Computed values

PBEsol predicts that SrCd₂As₂ (P3̄m1) (uniaxial [11̄00] strain of +2%) has an a-axis lattice constant of 4.503 Å, a unit-cell parameter c of 7.303 Å, a density of 6.063 g/cm^3, a nearest-neighbor distance averaged over all atoms of 2.803 Å, a shortest bond length from Cd to its first coordination sphere of 2.717 Å and a d_max from Cd to its first coordination shell of 2.807 Å. In the lab, unstrained SrCd2As2 (P-3m1) shows a = 4.46, c = 7.42 Å.
PBE gives Ta2CN (P-6m2) (+2.4% uniaxial strain along [0001], other dimensions held) a density of states N(E) averaged over approximately E_F ± 0.2 eV of 0.551 states/eV per atom, a Fermi-surface average of v_F of 3.717 10⁵ m/s, an elastic strain energy of 15.13 meV atom⁻¹ and a uniaxial stress (tension positive) of 17.66 GPa.
MACE-MPA-0 (machine-learned potential) gives Mn₂GaAlGe₂ (P4mm) (remark: without LO-TO splitting) a highest-frequency Γ mode without LO–TO splitting of 286 cm⁻¹.
r2SCAN+D3(BJ) gives CuZn2InSe4 (I-42m) a calculated E_g of 0.58 eV.
PBE gives Ga₃As₂Sb (P3m1) ((0001)-plane biaxial strain: -1%) an elastic strain energy of 2.210 meV atom⁻¹ and an average in-plane stress (tensile positive) of -1.291 GPa.
LDA gives YScIn₂N₄ (R3̄m) (-4.5% uniaxial deformation along [112̄0], cell otherwise fixed) a calculated smallest valence-to-conduction band gap at the same k-point of 1.699 eV.
PET-OMat-S (machine-learned potential) predicts that Mg₂PbSn₂S₅ (I4/mmm) ((001)-plane biaxial strain: -1%) has an elastic strain energy of 1.947 meV atom⁻¹ and an average in-plane stress (tensile positive) of -1.387 GPa.
r2SCAN gives Li2RhAl (F-43m) a min. optical phonon freq. at Γ (imag. as negative) of 227.3 cm⁻¹.
EAM (force field) gives WMo (C2/m) (+0.5% uniaxial strain along [010]) an atomic volume of 15.8 Å3/atom.
PET-MAD-S 1.6 (machine-learned potential) predicts that ScYN₂ (P3m1) has a modulus of rigidity (Hill average) of 133.8 GPa, an E_Hill of 315.4 GPa, a stiffness matrix element C11 of 333.6 GPa, a stiffness matrix element C12 of 77.94 GPa, a stiffness matrix element C13 of 73.14 GPa and a stiffness matrix element C33 of 358.6 GPa.
PBE+D3(BJ) predicts that Sr₃Fe₂O₅Br₂ (I4/mmm) ((001)-plane biaxial strain: +1.5%) (remark: not the ground state) has a strain component in the direction normal to (001) of -2.118 %.
PBE predicts that W₃MoO₁₂ (Pmm2) (uniaxial [010] strain of +1.2%) has an a-axis lattice constant of 5.317 Å, a lattice parameter b of 10.83 Å, a unit-cell parameter c of 4.006 Å, a density of 6.044 g/cm^3, a nearest-neighbor distance averaged over all atoms of 1.835 Å and a shortest bond length from O to its first coordination sphere of 1.718 Å.
MACE-MPA-0 (machine-learned potential) predicts that Mn₄O₃S₃ (R32) (+3% (0001) biaxial strain, out-of-plane dimension fixed) has an elastic strain energy of 16.11 meV atom⁻¹ and an average in-plane stress (tensile positive) of 5.113 GPa.
HSE06 gives baddeleyite-type titanium(IV) oxide (P2₁/c) a calculated E_g of 3.81 eV. Experiment gives TiO2 (I41/amd) an optical gap of 3.2 eV (the edge, not the first allowed direct transition, at room temperature, by optical absorption).
PBEsol gives Cd₈Se₅Te₃ (P3m1) an a-axis lattice constant of 4.414 Å, a unit-cell parameter c of 28.84 Å, a density of 5.722 g/cm^3, a nearest-neighbor distance averaged over all atoms of 2.677 Å, a shortest bond length from Te to its first coordination sphere of 2.766 Å and a d_max from Te to its first coordination shell of 2.815 Å.
r2SCAN gives a two-dimensional crystal of VSeTe (remark: doubtful: it includes the strain energy of another functional's geometry) an E_form of -0.62 eV per atom.